Ga<sub>2</sub>AgSc<sub>2</sub> in P4/mbm; r2SCAN; V/N 18.9 A^3/atom
Pd<sub>2</sub>Sr<sub>2</sub>As in C2/m; r²SCAN+rVV10; V/N 25.4 A^3/atom
Mg<sub>2</sub>Sr<sub>2</sub>Ba<sub>3</sub> in R-3m; r2SCAN; V/N 47.5 A^3/atom
Ca<sub>4</sub>PBr<sub>5</sub> in C2/m; r²SCAN+rVV10; V/N 29.9 A^3/atom
Cs3Ce2ThTe6 in C2/m; r²SCAN+rVV10; V/N 41.5 A^3/atom
trimeric TcOF<sub>4</sub>; r²SCAN+rVV10; V/N 14.8 A^3/atom [observed: volume = 15.43 Å³/atom (diffraction)]
PdPtCuGe in F-43m; r2SCAN; V/N 14.0 A^3/atom
Ti5TaAl2 in Pbam; r2SCAN; V/N 16.6 A^3/atom